Calculated properties

Q: What does DFT-HSE06 give for KTaO3 (space group Pm-3m)?
A: The calculated bandgap is 3.61 eV.
In the lab, KTaO3 (Pm-3m) shows a band gap of 3.6 eV (perovskite).

Q: What does HSE06+D3(BJ) give for a two-dimensional crystal of 1T-tantalum carbosulfide (space group P-3m1) (1 monolayer)?
A: The calculated bandgap is 0.00 eV.

Q: What does DFT-r2SCAN give for Al₄Cu₄NiCoPt₂Ta₄ (space group I-42m)?
A: The calculated bandgap is 0.00 eV.

Q: What does DFT-HSE06 give for a thin (11-20)-oriented layer of V₂AlC (vanadium aluminum carbide) (~7 Å thick, indexed on the ordered crystal's axes, outermost Al replaced by Si)?
A: The calculated bandgap is 0.00 eV.

Q: What does HSEsol+SOC give for the (1 1 0) surface plane of GaRuMg (space group I4mm) (film 13.5 angstroms in thickness)?
A: The calculated bandgap is 0.00 eV.

Q: What does HISS give for a thin (001)-oriented layer of PtIr (~8 Å thick, outermost Ir replaced by Ni)?
A: The calculated bandgap is 0.00 eV.

Task: estimate the GW (G0W0 from r2SCAN) result for irarsite (IrAsS) (space group P2₁3).
Answer: calculated bandgap 2.13 eV

Q: What does HSEsol give for the (1 0 0) surface plane of Ca₂Pb (dicalcium plumbide) (space group Pnma) (film 7.4 angstroms in thickness)?
A: The calculated bandgap is 0.47 eV.
Experimentally, bulk Ca2Pb (Pnma) has a band gap of 0.46 eV (temperature dependence of resistivity).

Task: estimate the HISS result for the (010) surface of Co3PdNi6 (space group P21/m) (3.5 Å film).
Answer: calculated bandgap 0.00 eV

Task: estimate the DFT-r2SCAN result for the (0 0 1) surface plane of Pd₄As (space group P-42₁c) (film 11.3 angstroms in thickness).
Answer: calculated bandgap 0.00 eV

Q: What does r2SCAN+rVV10 give for ZrSn₂S₆ (space group C2/m)?
A: The calculated bandgap is 1.24 eV.

Q: What does DFT-r2SCAN give for Na2TiNi2S4 (space group C2/m)?
A: The calculated bandgap is 0.00 eV.